Calculated properties

Formula; Space group; System; Theory; Remark; Result; experiment
PbCdSSe; #186; -; PBEsol; -; average electron effective mass 0.24 m0; -
Pt3Au2; #164; -; r²SCAN; -; "near-Fermi-level density of states (DOS, window half-width ≈ 0.2 eV) 0.892 states/eV per atom; ħω_p (directional average) 7.037 eV; basal-plane Drude plasma energy ħω_p 7.514 eV; bare c-axis plasma frequency ωp,c 5.968 eV; ⟨ρλ⟩ (orientational average) 6.450 10⁻¹⁶ Ω m²; bulk resistivity × MFP, basal plane 5.744 10⁻¹⁶ Ω m²"; -
Ti4CN3; #166; -; LDA; -; near-Fermi-level density of states (DOS, window half-width ≈ 0.2 eV) 0.360 states/eV per atom; -
Pd2PtTeS4Se; #1; -; rVV10; -; calculated band gap 0.0 eV; -
TaTiGe; #139; -; PBEsol; -; volume per atom 16 A^3/atom; -
MgCd2HgSe4; #121; +2.4% equibiaxial strain in (001); PBEsol; -; softest optical mode frequency at q = 0 (negative if unstable) 35.30 cm^-1; -
Ti5Mo3; Im-3m; -; LDA; -; volume per atom 15 A^3/atom; -
hexagonal Gd2O2S; P-3m1; -; PBEsol+SOC; -; "maximum atom-resolved spin moment 6.736 μB; highest atom-resolved orbital moment mL in absolute value 0.018 μB"; ordered moment 6.78 μB (powder, for Gd, 1.8 K, magnetisation plateau above 12 T)
MgPb2HgTe4; #6; -; BLYP; -; calculated band gap 0.5 eV; -
YSc2InN4; #123; -; HSE06; -; calculated band gap 1.2 eV; -
Be3Zn3S5Se; #156; -1% equibiaxial strain in (0001); PBEsol; without LO-TO splitting; highest-frequency Γ mode without LO–TO splitting 625 cm^-1; -
B2 NiMn; #221; +1.5% axial strain in the [001] direction; r²SCAN+SOC; -; "near-Fermi-level density of states (DOS, window half-width ≈ 0.2 eV) 0.508 states/eV per atom; maximum atom-resolved spin moment 3.846 μB; highest atom-resolved orbital moment mL in absolute value 0.048 μB"; -
ordered Zn0.25Mg0.75; #187; -; HISS; -; "near-Fermi-level density of states (DOS, window half-width ≈ 0.2 eV) 0.305 states/eV per atom; average band velocity magnitude at EF 9.753 10⁵ m/s"; -
BaIn2; P6/mmm; -; r²SCAN; -; softest optical mode frequency at q = 0 (negative if unstable) 30.48 cm^-1; -
NiIn2; #123; -; PBEsol; -; softest optical mode frequency at q = 0 (negative if unstable) 77.18 cm^-1; -
ZnSe; #156; constrained to the ZnS lattice; HSE06; -; calculated minimum direct band gap 3.181 eV; unstrained ZnSe (sphalerite, F-43m): band gap 2.58 eV (at Γ)
CaAgZnSi2; #119; -; rev-vdW-DF2; -; formation enthalpy -0.3 eV atom⁻¹; -
NbW2Mo5; #139; -; HSE06; -; calculated band gap 0.0 eV; -
NaHClBr; #8; +0.75% equibiaxial strain in (100); PBEsol; -; static k value 8; -
ordered Sn0.5Ge0.5As; #122; -; PBEsol; doubtful: the cell is unstable against strain in DFT; "elastic stiffness coefficient c11 101.0 GPa; elastic stiffness coefficient c12 66.36 GPa; elastic stiffness coefficient c13 33.64 GPa; elastic stiffness coefficient c33 26.80 GPa; elastic stiffness coefficient c44 11.60 GPa"; -
LaLuY2O6; #6; +1% axial strain along [100] at fixed cross-section; DD-RSH-CAM; -; calculated band gap 6.6 eV; -
TiSi; #63; -; PBEsol; -; intrinsic resistivity at 300 K 15 micro-ohm cm; TiSi (orthorhombic, Pnma): resistivity 63 μΩ cm
ScHfGe4; #6; -; HSE06; -; near-Fermi-level density of states (DOS, window half-width ≈ 0.4 eV) 0.246 states/eV per atom; -
perovskite MgGeO3; -; -; r²SCAN0+SOC; -; calculated band gap 6.6 eV; MgGeO3 (Pbca): optical gap 5.68 eV (polycrystal, 295 K, diffuse reflectance)